cubic LiInRh₄O₈ (F-43m) | mBEEF | computed widest gap near the Fermi level 1.238 eV | computed gap between filled and empty levels 1.238 eV
trigonal SnGe₂STe₂ (P3m1), neutral Te-on-S antisite defect, simulation box of 24 atoms | HSE12s | computed widest gap near the Fermi level 0.652 eV | computed gap between filled and empty levels 0.652 eV
triclinic Cd₂HgS₃ (P1), Bi atom occupying a Hg lattice site, sublattice concentration 1/6 | HSE06 hybrid DFT | computed widest gap near the Fermi level 1.580 eV | computed gap between filled and empty levels 0.000 eV
ScGa2Al3N6 (P3m1) | B3LYP | computed widest gap near the Fermi level 4.373 eV | computed gap between filled and empty levels 4.373 eV
monoclinic Y₂Sc₄InN₇ (C2/m), neutral N-site vacancy (next to 5 Sc and 1 Y), simulation box of 42 atoms | HSE06 hybrid DFT | computed widest gap near the Fermi level 1.099 eV | computed gap between filled and empty levels 0.000 eV
cubic K₄Ta₃BiO₁₂ (Im-3m), Nb atom occupying a Ta lattice site, sublattice concentration 1/6 | HSE06 hybrid DFT | computed widest gap near the Fermi level 2.254 eV | computed gap between filled and empty levels 2.254 eV
antifluorite lithia | HSE06 hybrid DFT | computed widest gap near the Fermi level 6.663 eV | computed gap between filled and empty levels 6.663 eV [lab value: optical gap 6.6 eV (optical absorption)]
monoclinic Cd₄S₃Se (Pm), neutral Cd-site vacancy (site 2 of 4), simulation box of 32 atoms | r2SCAN+D3(BJ) | computed widest gap near the Fermi level 1.648 eV | computed gap between filled and empty levels 0.000 eV
NiBi₂F₈, neutral F-site vacancy (next to 1 Ni) in a sheet, simulation box of 33 atoms | HSE06 hybrid DFT (remark: doubtful) | computed widest gap near the Fermi level 1.894 eV
triclinic Pb₄S₃Se (P-1), As atom occupying a Se lattice site, sublattice concentration 1/4 | HSE12s | computed widest gap near the Fermi level 0.355 eV | computed gap between filled and empty levels 0.000 eV
orthorhombic CaLaCuSe₂Te (Cmcm), Zn atom occupying a Cu lattice site, sublattice concentration 1/6 | DFT-LDA | computed widest gap near the Fermi level 0.737 eV | computed gap between filled and empty levels 0.000 eV
rhombohedral MgNi₄O₈ (R-3m), S atom occupying an O lattice site (3-fold site), sublattice concentration 1/16 | r2SCAN meta-GGA (remark: not the ground state) | computed widest gap near the Fermi level 0.258 eV | computed gap between filled and empty levels 0.258 eV